DFT results

* BiNaS₂ (space group No. 141), +0.5% axial strain in the [110] direction: HSE06@PBE computed direct gap Eg,dir 1.260 eV; vs lab value: BiNaS2 (alloy, Fm-3m): band gap = 1.4 eV (nanostructure, optical absorption)